B1 Pd6 Sc2 (Fm$\bar{3}$m) was studied in PBEsol, where its cell volume per atom equals 15 Å^3/atom.
Within MACE-MPA-0 (machine-learned potential), Fe1 Mn1 Ni2 (Pmmm) is found to have a cell volume per atom of 12 Å^3/atom.
Al1 Mo2 Ti3 (P4/mmm) (at 8 GPa) was studied in r²SCAN+SOC, where its cell volume per atom equals 15 Å^3/atom.
Within PBEsol, Al1 Co2 Nd2 (Immm) (at 10 GPa) is found to have a cell volume per atom of 16 Å^3/atom.
Al2 In3 P3 Sb2 (Imm2) was studied in mBEEF, where its cell volume per atom equals 27 Å^3/atom.
Ge4 Ir1 Ni4 Pd1 Si2 (I4mm) (+2.4% biaxial strain in the (100) plane) was studied in PBEsol, where its cell volume per atom equals 14 Å^3/atom.
Co2 Li1 Sb1 Se4 (I$\bar{4}$2m) (-0.5% biaxial strain in the (001) plane) was studied in r2SCAN, where its cell volume per atom equals 22 Å^3/atom.
Experimentally, unstrained Pd2Si (P-62m) has a volume of 13.94 Å³/atom (diffraction). Pd$_{2}$Si (palladium silicide) (P$\bar{6}$2m) (+2% biaxial strain in the (10-10) plane) was studied in HSE06, where its cell volume per atom equals 14 Å^3/atom.
Cu1 P2 Zr6 (P$\bar{6}$2m) was studied in PBEsol, where its cell volume per atom equals 18 Å^3/atom.
Cu1 In1 Ir1 Zr1 (F$\bar{4}$3m) was studied in optPBE-vdW, where its cell volume per atom equals 17 Å^3/atom.
Cd1 Cu4 Y1 (F$\bar{4}$3m) was studied in MS-PBEl, where its cell volume per atom equals 15 Å^3/atom.
ordered Y$_{2}$Se$_{0.5}$Te$_{2.5}$ (C2/m) (+2.4% biaxial strain in the (010) plane) was studied in HSE06, where its cell volume per atom equals 35 Å^3/atom.
C1 Ge5 Si8 (R3m) (-1% biaxial strain in the (0001) plane) was studied in GFN1-xTB (tight binding), where its cell volume per atom equals 21 Å^3/atom.
Experiment gives C9H5N (P-1) at ambient pressure a volume of 11.57 Å³/atom (173 K, diffraction). C$_{9}$H$_{5}$N (P$\bar{1}$) (at 1.5 GPa) was studied in PBEsol+D3, where its cell volume per atom equals 9 Å^3/atom.
Al3 Pt2 (P6$_{3}$/mmc) was studied in PBEsol, where its cell volume per atom equals 17 Å^3/atom.
Ba2 Br1 C1 I1 N1 P1 (Pm) was studied in MACE-MPA-0 (machine-learned potential), where its cell volume per atom equals 33 Å^3/atom.
Ca2 O10 P2 U1 (C2/m) was studied in PBEsol, where its cell volume per atom equals 13 Å^3/atom.
In experiments on CO2 (Pa-3) at ambient pressure, the volume is 14.82 Å³/atom (150 K, diffraction). Within rVV10, carbon dioxide-III (at 4 GPa) is found to have a cell volume per atom of 11 Å^3/atom.
Ag1 Ni4 Pd1 Sn8 (C2/m) was studied in HSE06, where its cell volume per atom equals 19 Å^3/atom.
Within PBEsol, PuI$_{3}$ (plutonium triiodide) (P6$_{3}$/m) is found to have a cell volume per atom of 35 Å^3/atom.
Al1 In6 P2 Sb5 (R3m) was studied in PET-MAD-S 1.6 (machine-learned potential), where its cell volume per atom equals 31 Å^3/atom.
Within GAM, Cl1 Eu2 H3 (P$\bar{3}$m1) (+2.4% biaxial strain in the (0001) plane) is found to have a cell volume per atom of 18 Å^3/atom.
Co2 Mn1 Tl3 (P4/mmm) was studied in HISS (remark: doubtful), where its cell volume per atom equals 21 Å^3/atom.
Within rev-vdW-DF2, ordered CdSe$_{0.5}$Te$_{0.5}$ (P4/nmm) is found to have a cell volume per atom of 26 Å^3/atom.